Bi4TeSe [P-3m1]; GGA-PBEsol; ΔHf -0.1 eV/atom
CdI2-type MgI2 [P-3m1], +1.6% biaxial strain in the (0001) plane, other dimensions held; GW (G0W0@PBE); computed VBM–CBM gap 5.2 eV
HfNb3N4 [P-6m2]; PET-OMAD-S (machine-learned potential); lowest ω_opt(Γ) (< 0 if imaginary) 100.2 cm^-1
monoclinic SnSi₃CGe₃ [Cm], biaxially strained by +0.75% in the (010) plane; GGA-PBEsol; longest center-to-vertex distance in the Si coordination polyhedron 2.607 Å; relative change in the (010) interplanar spacing -0.629 %
PbCd3Se2Te2 [Pm]; LDA; cell volume per atom 31 Å³ per atom
tetragonal MnFePdNi₅ [P4/mmm]; GGA-PBE; highest spin moment of any atom 3.720 Bohr magnetons
monoclinic Ga₃AlSb₂As₂ [Cm]; GGA-PBEsol; mass density 5.100 g/cm^3; mean nearest-neighbor separation 2.504 Å; lattice parameter a 13.84 Å; length of lattice vector b 4.169 Å; unit-cell parameter c 7.214 Å; conventional-cell β 100.0 degrees
hexagonal Ni₆AuHg [P6̄m2], +2.25% biaxial (112̄0) strain at constant perpendicular cell length; GGA-PBEsol; mean nearest-neighbor separation 2.513 Å; min. Ni–1NN distance 2.448 Å; longest center-to-vertex distance in the Ni coordination polyhedron 2.841 Å
hexagonal MgScPtSi [P6₃mc], uniaxial strain ∥ [11̄00]: -4.5%; r²SCAN; DOS within ~0.2 eV of EF 0.375 states/eV per atom
Ge3Sn [R3m]; LAK (remark: doubtful: it includes the strain energy of another functional's geometry); ΔHf 0.1 eV/atom
Hf2Pt2Se3S5, sheet, +3% biaxial strain in its plane; r2SCAN+rVV10; computed minimum vertical band gap 1.713 eV
HfTiGe2 [Pmmn]; PET-OMat-S (machine-learned potential); ΔHf -0.5 eV/atom
RuPdIrSi6 [P3m1]; MACE-MPA-0 (machine-learned potential); cell volume per atom 16 Å³ per atom
CrAlHfN3 [I4mm]; GGA-PBE; DOS within ~0.2 eV of EF 0.171 states/eV per atom; DOS spin polarization near EF -42.70 %; highest spin moment of any atom 2.170 Bohr magnetons
Mo; GGA-PBEsol; DOS within ~0.2 eV of EF 0.621 states/eV per atom; average vF 7.932 10⁵ m/s; G_VRH 127.7 GPa; E_Hill 332.2 GPa; C11 491.8 GPa; C12 171.4 GPa [lab value: shear modulus = 117 GPa (297 K), Young's modulus = 317 GPa (bcc, 294 K), C11 = 460 GPa (single crystal, 293 K, ultrasonic), C12 = 176 GPa (bcc)]
NiAgCu2 [P4mm]; SevenNet-0 (machine-learned potential); C44 52.61 GPa; VRH Poisson's ratio 0.398; polycrystalline longitudinal sound velocity 4.378 km s⁻¹; transverse elastic wave velocity in the polycrystal 1.800 km s⁻¹; Debye temperature from elastic constants 257.2 K
cubic CdZnGa₄O₈ [F4̄3m]; RPBE; ΔHf -1.6 eV/atom
tetragonal V₄Zn₅ [I4/mmm], biaxially strained by +1.6% in the (001) plane; LDA; cell volume per atom 13 Å³ per atom [lab value: unstrained V4Zn5 (I4/mmm): volume = 14.22 Å³/atom (diffraction)]
trigonal NiAgIn [P3m1]; r²SCAN; DOS within ~0.4 eV of EF 0.481 states/eV per atom
tetragonal EuSnO₂Cl₂ [P4mm]; MACE-MPA-0 (machine-learned potential); lowest ω_opt(Γ) (< 0 if imaginary) 72.72 cm^-1
VWS₂Se₂, 2D sheet; GGA-PBEsol; DOS within ~0.2 eV of EF 0.594 states/eV per atom
GeSiO4 [P2]; GGA-PBE; mass density 3.299 g/cm^3; mean nearest-neighbor separation 1.669 Å; lattice parameter a 5.610 Å; length of lattice vector b 5.042 Å; unit-cell parameter c 8.792 Å; conventional-cell β 90.08 degrees
hexagonal KW₃O₉ [P6mm]; GGA-PBEsol (remark: doubtful: it includes the strain energy of another functional's geometry); ΔHf -2.3 eV/atom
tetragonal GaAl₂PAs₂ [I4̄m2]; LDA; hole effective mass (harmonic mean over directions) 0.221 m0
monoclinic HfZrTi₂O₈ [Pm]; GGA-PBEsol; hole effective mass (harmonic mean over directions) 4.151 m0
orthorhombic PdNi₃Ti₂Si₂ [Pmm2]; PET-OMat-S (machine-learned potential); cell volume per atom 13 Å³ per atom
hexagonal WS₂ [P6₃/mmc], lattice fixed to that of WSe₂; PBE0; computed VBM–CBM gap 1.8 eV [lab value: unstrained WS2 (P63/mmc): band gap = 1.35 eV (indirect, bulk)]
tetragonal CuSe [P4/nmm], biaxially strained by +2.4% in the (001) plane; r2SCAN+D3(BJ); DOS within ~0.2 eV of EF 0.734 states/eV per atom; strain energy per atom 5.166 meV per atom; average in-plane normal stress (+ tensile, − compressive) 1.806 GPa
SrGa4 [I4/mmm]; GGA-PBEsol; ΔHf -0.4 eV/atom
hexagonal Ti₃Mn₃Sn₂ [P6̄m2]; revPBE (remark: doubtful); net magnetic moment μ 0.7 μB per atom
hexagonal SiO₂ [P6₂22], biaxially strained by +3% in the (0001) plane; non-SCC DFTB (tight binding); cell volume per atom 13 Å³ per atom [lab value: unstrained SiO2 (P6222): volume = 13.23 Å³/atom (diffraction)]
monoclinic ordered InP₀.₅As₀.₅ [Cm]; PBE+D4 (remark: doubtful: it includes the strain energy of another functional's geometry); ΔHf -0.2 eV/atom